Calculated properties

crystal; space group; case; method; remark; result; lab value
hexagonal MoSeTe; P6̄m2, #187; +5.4% [112̄0]/[11̄00] shear strain; rev-vdW-DF2; -; "energy relative to the unstrained structure 11.83 meV atom⁻¹; shear stress σs 3.031 GPa"; -
L12 Zn₃Mn; -; ferromagnetic (111) sheets with alternating magnetization; PBEsol; doubtful: it includes the strain energy of another functional's geometry; energy relative to the FM-initialized state 220.5 meV per Mn atom; -
hexagonal AlGaIn₂O₆; P6̄m2, #187; -; PBE; -; mean atomic volume 11.6 Å^3/atom; -
ZnCdSn2O6; R3; -; HSE06@PBE; -; computed bandgap energy 2.64 eV; -
W3Mo2N5; Cm; -1% biaxial strain in the (100) plane; r2SCAN; -; computed bandgap energy 0.00 eV; -
Al₃Se₂S; -; 2D sheet; LDA; -; electron affinity 4.19 eV; -
La2RuAlO6; Fm-3m; -; PBEsol+U; -; computed bandgap energy 0.00 eV; -
monoclinic Sc₂GeSiO₇; C2/m, #12; C2/m site ordering, fraction of unlike pairs = 0%; r2SCAN; doubtful: it includes the strain energy of another functional's geometry; energy relative to the Cm ordering 1.826 meV atom⁻¹; -
Hf2GeO6; Immm; -; PBE; -; computed bandgap energy 0.90 eV; -
fluorite-type CoSi₂; Fm3̄m, #225; -; PBE; -; "DOS near EF (about ±0.2 eV) 0.354 states/eV per atom; average Fermi velocity 7.292 10⁵ m/s"; -
monoclinic Ga₅P₂As₂Sb; Cm, #8; +1% biaxial strain parallel to (001); PBEsol; -; average electron effective mass 0.04 m0; -
trigonal TiO₂; P3₂21, #154; -0.8% axial strain in the [11̄00] direction; PBEsol+U; -; average electron effective mass 1.41 m0; unstrained TiO2 (anatase, I41/amd): electron mass = 1 m_e (approximate)
orthorhombic TiHfSi₂; Cmmm, #65; -; r2SCAN; -; DOS near EF (about ±0.2 eV) 0.493 states/eV per atom; -
anatase HfO₂; -; -; MACE-MPA-0+D3(BJ) (machine-learned potential); -; mean atomic volume 14.1 Å^3/atom; HfO2 (P21/c): volume = 11.53 Å³/atom (diffraction)
trigonal Zr₂HfCN₂; P3m1, #156; under 2 GPa pressure; MACE-MPA-0 (machine-learned potential); -; mean atomic volume 12.2 Å^3/atom; -
orthorhombic SnSi₃O₈; Pmmm, #47; -2% biaxial strain parallel to (001); PBEsol; -; "harmonic average of the effective mass of holes over crystal directions 1.348 m0; energy relative to the unstrained structure 18.87 meV atom⁻¹; average in-plane stress (σxx + σyy)/2 (tensile > 0) -17.00 GPa"; -
VSi3; Pm-3n; -; PW91; -; mean atomic volume 13.7 Å^3/atom; -
Na2MgSe2; Ibam; -1.2% uniaxial strain along [001]; PET-OMat-S (machine-learned potential); -; mean atomic volume 26.0 Å^3/atom; -
hexagonal In₆Ni₄Rb; P6̄m2, #187; -; PBEsol; -; mean atomic volume 19.2 Å^3/atom; -
Ca2PdO3; Immm; -; PBE; -; mean atomic volume 13.5 Å^3/atom; -
monoclinic GeSn₃; P2/m, #10; -; LDA; -; Debye temperature from elastic wave velocities 220.8 K; -
tetragonal Bi₂Pd₂Ba; P4/mmm, #123; -; MACE-MPA-0 (machine-learned potential); doubtful: it relaxed to a cell whose proportions differ from the given one's by over 8%; incompressibility 34 GPa; -
orthorhombic NiCo₂FeB₄; Amm2, #38; -; PBEsol; -; mean atomic volume 7.7 Å^3/atom; -
tetragonal Pd₂SrAs₂; I4/mmm, #139; +1% biaxial strain parallel to (001); r2SCAN; -; strain perpendicular to the (001) plane -1.017 %; -